At the r2SCAN+rVV10 level, Li₂Mg(CO₃)₂ (R3̄) shows a volume of 8.9 Å³ per atom.
At the r2SCAN meta-GGA level, Mg₃Ag₂ (P4₁32) shows a density of 4.95 g/cm³, an energy above competing phases of 50 meV/atom, a cohesive energy of 2.30 eV/atom and a states at Fermi level of 0.27 per eV per atom.
According to PBEsol+U+V (U and V by linear response), CaCuO2 (P4/mmm) (element: Cu) has a largest moment of an atom by PBEsol+U+V of 0.61 μB.
At the HSE06 hybrid DFT level, Li₆Ca₃Mg₂O₈ (R3̄m) shows a calculated band gap of 6.21 eV.
According to DFT (PBEsol), RbK3ZnO3 (P1) has a density of 3.15 g/cm³.
At the r2SCAN meta-GGA level, LiAlSCl2 (Cc) shows a net magnetic moment of 0.00 μB per atom.
At the r2SCAN+rVV10 level, Ga(OCN)₃ (Cm) shows a volume of 14.0 Å³ per atom.
According to r2SCAN+rVV10, KSbO3 (Fd-3m) has a net magnetic moment of 0.00 μB per atom.
At the r2SCAN meta-GGA level, CaThAl₄ (P6/mmm) shows a formation energy of -0.36 eV per atom.
At the r2SCAN+U level, K₂Ni₃O₆(O₂) (P1̄) shows a net magnetic moment of 0.00 μB per atom.
According to G0W0@r2SCAN, SrGe(BO₃)₂ (R3̄) has a least direct gap by G0W0 from r2SCAN of 8.09 eV and an excess of the least direct gap over the band gap by G0W0 from r2SCAN of 0.32 eV.
At the r2SCAN meta-GGA level, YHg₂ (I4/mmm) shows a volume of 24.1 Å³ per atom. When YHg2 (P6/mmm) is measured, the volume is 23.23 Å³/atom (diffraction).
At the r2SCAN meta-GGA level, Eu₂AlTaO₆ (R3̄) shows a largest atomic moment of 6.73 μB, a magnetisation of 1.39 T and a lead of parallel spins over the best other order of 4 meV per magnetic atom.
According to r2SCAN meta-GGA, CuBe₄Al (R3̄m) has a net magnetic moment of 0.00 μB per atom.
According to r2SCAN+U, cobalt(IV) oxide (CoO₂) (Pa3̄) has a volume of 8.0 Å³ per atom. As measured, CoO2 (Cm) has a volume of 10.12 Å³/atom (diffraction).
According to r2SCAN meta-GGA, TiMoC₂ (P6₃/mmc) has a density of 6.91 g/cm³, a cohesive energy of 7.01 eV/atom and a states at Fermi level of 0.081 per eV per atom.
According to r2SCAN meta-GGA, Sr₂FeAsO₆ (Fm3̄m) has a density of 5.86 g/cm³, an energy above competing phases of 75 meV/atom and a cohesive energy of 5.13 eV/atom.
At the r2SCAN meta-GGA level, Th3Pd5 (P-62m) shows a volume of 21.9 Å³ per atom. Measurements on it find a volume of 21.57 Å³/atom (diffraction).
At the DFT-LDA level, Pt₂C₂O₂Cl₃ (Cm) (compare: mixture) shows a volume in LDA of 18.10 Å³ per atom and a formation energy in LDA of -0.624 eV per atom.
At the r2SCAN meta-GGA level, Ba₂Hf₃O₈ (Cmmm) shows an electronic permittivity by r2SCAN of 4.33.
According to G0W0@r2SCAN (with r2SCAN's spin-orbit coupling added), Tl₂SnS₃ (C2/m) has a calculated least direct gap by G0W0 with spin-orbit coupling of 1.86 eV and a calculated excess of the least direct gap over the band gap by G0W0 with spin-orbit coupling of 0.22 eV.
At the r2SCAN+rVV10 level, PbGd₂Te₄ (P2/m) shows a largest atomic moment of 7.03 μB, a magnetisation of 0.00 T and a lead of parallel spins over the best other order of -2 meV per magnetic atom.
According to r2SCAN+U, ScWO₃ (R3c) has a net magnetic moment of 0.00 μB per atom.
At the r2SCAN+rVV10 level, NaTcCl6 (R-3) shows a largest atomic moment of 1.52 μB, a magnetisation of 0.12 T, a size of the spin polarisation at Fermi level of 100 % and a lead of parallel spins over the best other order of 48.8 meV per magnetic atom.